{"compound": "orthorhombic LaO4Ta", "system": "[100]–[010] shear strain: +4.5%", "method": "DFT (PBEsol)", "me* [m_0]": 1.48}
{"compound": "MoReSe4", "system": "2D slab, uniaxial strain εyy = -1.6%, y in-plane and ⊥ shortest lattice vector", "method": "DFT (PBEsol)", "vacuum work function [eV]": 4.32}
{"compound": "sphalerite TeZn", "observed": "band gap 2.26 eV (cubic, 300 K)", "method": "r2SCAN meta-GGA", "theoretical band gap [eV]": 1.85}
{"compound": "CrMoN2", "space_group": "P3m1, No. 156", "system": "-1% strain applied along the [1-100] axis", "method": "DFT-LDA", "density of states within about 0.4 eV of the Fermi energy [states/eV per atom]": 0.538}
{"compound": "alpha-OTi", "system": "(001) biaxial strain, ε = -1%", "observed": "unstrained OTi (C2/m): volume 10.80 Å³/atom (diffraction)", "method": "GFN1-xTB (tight binding)", "remark": "doubtful: it relaxed to a cell whose proportions differ from the given one's by over 8%", "volume [Å^3/atom]": 10.7}
{"compound": "wurtzite ClCu", "space_group": "P6_3mc, No. 186", "system": "(0001) biaxial strain, ε = -0.5%", "observed": "unstrained ClCu (F-43m): highest zone-centre phonon 166 cm⁻¹ (4.2 K, inelastic neutron scattering)", "method": "SevenNet-l3i5 (machine-learned potential)", "remark": "without LO-TO splitting", "highest phonon wavenumber at q = 0 (without LO–TO splitting) [1/cm]": 237}
{"compound": "HfNb3O8", "space_group": "R-3m, No. 166", "method": "MACE-MPA-0 (machine-learned potential)", "volume [Å^3/atom]": 10.8}
{"compound": "Al2AsSb", "space_group": "P-4m2, No. 115", "method": "LAK", "volume [Å^3/atom]": 27.0}
{"compound": "MoN", "space_group": "I4/mmm, No. 139", "observed": "MoN (P63mc): volume 10.01 Å³/atom (diffraction)", "method": "r²SCAN+D3(BJ)", "volume [Å^3/atom]": 11.5}
{"compound": "Pb4SiSn", "space_group": "P3m1, No. 156", "method": "r2SCAN meta-GGA", "density of states within about 0.4 eV of the Fermi energy [states/eV per atom]": 0.257}
{"compound": "IPb2Sb", "space_group": "P4/mmm, No. 123", "method": "DFT (PBE)", "frequency of the lowest Γ-point optical mode (negative values denote imaginary frequencies) [1/cm]": -49.81}
{"compound": "GeSn", "space_group": "P6_3/mmc, No. 194", "system": "pressure: 6 GPa", "method": "r2SCAN meta-GGA", "DOS at EF [states/eV per atom]": 0.498}